First-principles data

Mg4IrPtIn2 (space group #187) | DFT-r2SCAN | mean atomic volume: 19.4 Å3/atom
Pt3Cd (space group #65) | r2SCAN+SOC | D(E) averaged from about 0.2 eV below to about 0.2 eV above E_F: 0.704 states/eV per atom | mean Fermi speed: 4.632 10⁵ m/s
Rb2AuBr (space group R-3m) | DFT (LDA) | hole conductivity effective mass (directional harmonic mean): 2.696 m0
B3 BeSe | GLLB-SC | computed band gap: 4.25 eV [experiment: band gap 4.0 eV]
Co4GeSi (space group #123) | DFT-PBEsol | magnetization M: 0.19 Bohr magnetons per atom
Sc2HfInC (space group #123), +0.5% uniaxial strain along [110] | r2SCAN+rVV10 | D(E) averaged from about 0.2 eV below to about 0.2 eV above E_F: 0.392 states/eV per atom
Pb2SSe (space group #141), at 1 GPa | DFT-HSE06 | computed minimum direct band gap: 0.727 eV [experiment: PbS0.5Se0.5 (alloy, Fm-3m) at ambient pressure: band gap 0.33 eV (300 K)]
Ga5AlN4P2 (space group P3m1) | BEEF-vdW | formation energy from the elements: -0.31 eV atom⁻¹
Pb5SnS5Se (space group P3m1), +3.6% biaxial strain in the (0001) plane | DFT (LDA) | strain energy per atom: 16.80 meV per atom | average in-plane stress (σ_xx + σ_yy)/2 (tensile > 0): 2.777 GPa
Ag3Sc2Au2Zn (space group #115) | DFT-PBEsol | incompressibility: 117 GPa
TiVWCo (space group #44) | HSEsol | D(E) averaged from about 0.4 eV below to about 0.4 eV above E_F: 0.398 states/eV per atom
MoPt3 (space group #221), on the lattice of CrPt3 | r2SCAN+SOC | D(E) averaged from about 0.2 eV below to about 0.2 eV above E_F: 0.713 states/eV per atom | largest local magnetic moment (spin contribution): 1.573 μB | maximum magnitude of the site-projected orbital moment: 0.031 μB
ZnSiN2 (space group I-42d) | DFT-r2SCAN | mean atomic volume: 10.2 Å3/atom
FrRbAg2Te2 (space group P-3m1), at 4.5 GPa | PET-MAD-S 1.6+D3(BJ) (machine-learned potential) (remark: without LO-TO splitting) | ω_max(Γ): 161 cm⁻¹
Fr4ClBr3 (space group Pm-3m) | DFT-HSE06 | incompressibility: 11 GPa
KRb3Cl4F4 (space group #38) | HSE03 (remark: doubtful) | hole conductivity effective mass (directional harmonic mean): 3.651 m0
ZrNi2P2 (space group #139) | optPBE-vdW | formation energy from the elements: -0.80 eV atom⁻¹
AuIn3Sb2Te2 (space group P-4m2) | optB88-vdW | incompressibility: 39 GPa
Na2ThBr2I4 (space group #12) | DFT-r2SCAN | formation energy from the elements: -1.72 eV atom⁻¹
RuMo3C2N2 (space group #164) | DFT-PBEsol (remark: without LO-TO splitting) | ω_max(Γ): 692 cm⁻¹
Ga3AlSb2P2 (space group #35) | PET-OMAD-S (machine-learned potential) (remark: without LO-TO splitting) | ω_max(Γ): 386 cm⁻¹
Ca2PCl (space group R-3m) | GLLB-SC | electron band mass: 0.50 m0
GaAlNSb (space group #115) | PET-OMat-S (machine-learned potential) | formation energy from the elements: -0.13 eV atom⁻¹
Y2ZrScSn4 (space group Cm) | PET-MAD-S 1.6 (machine-learned potential) | formation energy from the elements: -0.70 eV atom⁻¹
RhIr2Mg3 (space group P4/mmm) | DFT-r2SCAN | D(E) averaged from about 0.2 eV below to about 0.2 eV above E_F: 0.652 states/eV per atom
Cd3SSe2 (space group #156) | DFT-PBEsol (remark: without LO-TO splitting) | ω_max(Γ): 286 cm⁻¹
AgGaSO5 (space group C2/c) | MACE-MPA-0 (machine-learned potential) | mean atomic volume: 12.5 Å3/atom
fluorite-type LaH2 | DFT-r2SCAN | formation energy from the elements: -0.74 eV atom⁻¹ [experiment: formation enthalpy -49.7 kcal/mol (dissociation pressure)]
In2Sc3P3N2 (space group #12) | SOGGA (remark: doubtful: it includes the strain energy of another functional's geometry) | formation energy from the elements: -0.78 eV atom⁻¹
RbNaMg2P2 (space group P4mm), on the lattice of KNaMg2P2 | DFT (LDA) | computed minimum direct band gap: 1.469 eV
Pd3Ge (space group #221) | DFT-HSE06 | mean atomic volume: 14.7 Å3/atom
Ca2CuO2I (space group #166) | LDA+U | computed minimum direct band gap: 2.495 eV